DFT results

At the LAK level, CoTa$_{2}$ in #140 shows a cell volume per atom of 16 A^3/atom. Measurements on it find a volume of 15.49 Å³/atom (diffraction).

At the r2SCAN level, AgBPt in #187 (periodic 2/2 multilayer) shows a theoretical energy gap of 0.0 eV.

At the r2SCAN level, Cu$_{5}$In$_{2}$Ir$_{5}$ in #13 (periodic 2/2 multilayer) shows a density of states within about 0.4 eV of the Fermi energy of 0.766 states/eV per atom.

According to r2SCAN, SrCaAg2AsP in P3m1 (1 + 1 superlattice) has a hole eff. mass (directional harmonic avg.) of 0.067 mₑ, an isotropic shear modulus μ (Hill approximation) of 36.26 GPa, a Hill-averaged Young's modulus of 90.90 GPa, a ν (Hill average) of 0.253, an aggregate compressional wave velocity V$_{P}$ of 4.491 km/s and a transverse elastic wave velocity in the polycrystal of 2.581 km/s.